Computed values

Crystal  Symmetry  Functional  Volume [Å³ per atom]  measured
orthoferrite SmFeO3  Pnma  PBE  11.9  volume = 11.63 Å³/atom (diffraction)